DFT results

compound  space group  system  expt.  functional  remark  highest phonon wavenumber at q = 0 (without LO–TO splitting) [cm-1]
orthorhombic SiGe  Pmma  +2.4% [001] uniaxial strain  Si0.5Ge0.5 (diamond-type random alloy, Fd-3m): highest zone-centre phonon 490 cm⁻¹ (film, 300 K, Raman scattering)  GFN1-xTB (tight binding)  without LO-TO splitting  423
tetragonal InPS4  I-4  (100)-plane biaxial strain: +0.75%  -  PBEsol  without LO-TO splitting  541
tetragonal BaNbSb2  I4/mmm  -  -  SevenNet-l3i5 (machine-learned potential)  without LO-TO splitting  197
LaH2F  P6/mmm  -  -  PBEsol  without LO-TO splitting  1122
orthorhombic PbV3Ge4  Amm2  -  -  SevenNet-0 (machine-learned potential)  doubtful: it relaxed to a cell whose proportions differ from the given one's by over 8%; without LO-TO splitting  288
InGaAlN3  Cm  -  -  PET-MAD-S 1.6 (machine-learned potential)  without LO-TO splitting  754
Li3AgCl3Br  I4mm  -1% uniaxial strain along [110]  -  PBE  without LO-TO splitting  291
hexagonal Mg2InAlO5  P6_3/mmc  -  -  MACE-MPA-0 (machine-learned potential)  without LO-TO splitting  699
cubic LiMg2Pt  Fm-3m  (001)-plane biaxial strain: +1%  -  PET-OMAD-S (machine-learned potential)  without LO-TO splitting  356
monoclinic IrCoNi6Si8  Pm  -  -  MACE-MPA-0 (machine-learned potential)  without LO-TO splitting  398
RuNiCl6  -  sheet, -0.5% biaxial strain in its plane  -  PBEsol  without LO-TO splitting  333
tetragonal cadmium indium selenide  P-42m  [110]–[001] shear strain: +4.5%  -  PBEsol  without LO-TO splitting  209